Simulation summary

[MACE-MPA-0+D3(BJ) (machine-learned potential)] Y2MgZrO6 (space group P21/c): bulk modulus = 165 GPa
[DFT-PBEsol] tetragonal RbN₂ (space group I4/mmm): volume = 20.9 Å³/atom
[MACE-MPA-0 (machine-learned potential)] trigonal AlGa₄BN₆ (space group P3m1) (remark: without LO-TO splitting): top optical phonon = 986 cm-1
[DFT-PBE] trigonal AgInSn (space group P3m1): volume = 24.1 Å³/atom
[r2SCAN+D3(BJ)-ATM] SnO2 (space group I-42d): volume = 21.6 Å³/atom; vs experiment: SnO2 (P42/mnm): volume 11.92 Å³/atom (diffraction)
[DFT (LDA)] trigonal Ge₂SbPTe₅ (space group P3m1): calculated band gap = 0.00 eV
[DFT (LDA)] tetragonal Ti₈N₅ (space group P4̄m2), +0.75% biaxial strain in the (100) plane: calculated band gap = 0.00 eV
[PET-MAD-S 1.6 (machine-learned potential)] tetragonal BiGaO₃ (space group I4/mcm), at 9 GPa: volume = 11.0 Å³/atom